DFT results

We ran GGA-PBE on Ce1 In1 Pd1 (P-62m) and found that its V/N is 23.3 Å³/atom. Measurements on it find a volume of 22.95 Å³/atom (293 K, diffraction).